Calculated properties

Formula	Space group	Case	Functional	Calculated E_gap [eV]	experiment
Cu3Sn	P63/mmc	(11-20) surface, 11.0 Å film	HSE06	0.00	bulk Cu3Sn (Cmcm): band gap = 0 eV (metallic, no gap)